Crystal, Symmetry, System, Functional, Remark, Result, measured
AgCuNiSn, Ama2, "(010) surface, 4.5 Å film", TASK, -, electronic density of states near the Fermi level (within about 0.2 eV) 0.413 states/eV per atom, -
InGa5As3Sb3, Pmm2, -, B3LYP, -, calculated widest DOS gap near the Fermi level E_F 0.632 eV; calculated HOMO-LUMO energy gap ΔE_HL 0.632 eV, -
(112̄0) BaCu surface, "R3̄m, no. 166", 8.7 Å film, DFT-r2SCAN, -, work function 2.4 eV, BaCu (P63/mmc): work function 2.5 eV
(001) Mg₂La₈In surface, "C2/m, no. 12", 15.2 Å film, DFT-PBEsol, -, electronic density of states near the Fermi level (within about 0.2 eV) 1.200 states/eV per atom, -
(100) ZrNi₂Si₂ surface, "P4/nmm, no. 129", 7.6 Å film, WC, -, electronic density of states near the Fermi level (within about 0.2 eV) 0.603 states/eV per atom, -
(110) ZrIrPdAl surface, "F4̄3m, no. 216", 9.0 Å film, DFT-PBEsol, -, work function 4.2 eV, -
Ta8CaPd7, Cm, close pair, PET-OMat-S (machine-learned potential), -, defect pairing energy (negative when pairing is favourable) -0.008 eV, -
(100) Mg₂ScCu surface, "I4/mmm, no. 139", 4.5 Å film, DFT-HSE06, -, calculated bandgap energy 0.0 eV, -
Pd₈GaGe₂, "Immm, no. 71", -, optB88-vdW, -, electronic density of states near the Fermi level (within about 0.4 eV) 0.356 states/eV per atom, -
Sc2PdZn6, C2/m, "(110) surface, 9.5 Å film", DFT-PBEsol, -, calculated bandgap energy 0.0 eV, -
Ru₆NiCu₂Al₅, "P4mm, no. 99", -, DFT-PBEsol, -, electronic density of states near the Fermi level (within about 0.4 eV) 0.913 states/eV per atom; Hill shear modulus 104.6 GPa; VRH-averaged elastic modulus E 270.5 GPa; elastic stiffness constant C11 299.6 GPa; elastic stiffness constant C12 172.2 GPa; elastic stiffness constant C13 176.4 GPa, -
(110) HfIrCoIn surface, "F4̄3m, no. 216", 9.0 Å film, DFT-r2SCAN, doubtful: it includes the strain energy of another functional's geometry, surface energy per unit area 1.9 J/m^2, -
Cr, "Pm3̄n, no. 223", "substitutional Y impurity (12-fold site), 1 in 32", DFT-HSE06, -, electronic density of states near the Fermi level (within about 0.4 eV) 0.578 states/eV per atom, -
Ag₆Sn₅, "C2/m, no. 12", -, DFT-HSE06, -, electronic density of states near the Fermi level (within about 0.4 eV) 0.309 states/eV per atom, -
MnB₂, "P6/mmm, no. 191", "W substituting for Mn, 1 in 8", HISS, not the ground state, electronic density of states near the Fermi level (within about 0.4 eV) 0.166 states/eV per atom; spin polarisation near the Fermi level 40.65 %; total spin magnetic moment of the cell 23.65 μ_B; maximum local spin moment 3.678 μ_B, -
NaVF₄, "P2₁/c, no. 14", -, DFT-r2SCAN, -, maximum local spin moment 1.610 μ_B, -
(100) PtB surface, "I4/mmm, no. 139", 9.5 Å film, DFT-r2SCAN, -, work function 5.2 eV, -
V₄Co₃Ru, "Im3̄m, no. 229", -, PET-OMat-S (machine-learned potential), -, volume per atom 13 Å³ per atom, -
chalcopyrite CuInSe₂, -, "Fe substituting for Cu, 12.5% Fe", DFT-r2SCAN, -, total spin magnetic moment of the cell 3.074 μ_B; maximum local spin moment 2.906 μ_B, -
Pt3NiO8, R-3m, "sheet, 2 layers", r2SCAN+rVV10, doubtful, effective mass of electrons 2.73 m_e, -
(010) InGa₃N₃As surface, "Cm, no. 8", 7.0 Å film, DFT-HSE06, -, ionization potential 5.6 eV, -
Ti4CoCu3, P4mm, "Mo substituting for Ti (site 1 of 3), 1 in 16", vdW-DF-cx, -, electronic density of states near the Fermi level (within about 0.4 eV) 0.818 states/eV per atom, -
MnFe4, Fmmm, -, SevenNet-0 (machine-learned potential), -, volume per atom 11 Å³ per atom, -
CrIr₃, "Pm3̄m, no. 221", "Ge substituting for Cr, 1 in 8", r2SCAN+rVV10, -, electronic density of states near the Fermi level (within about 0.4 eV) 0.682 states/eV per atom; spin polarisation near the Fermi level 31.60 %; maximum local spin moment 2.495 μ_B, -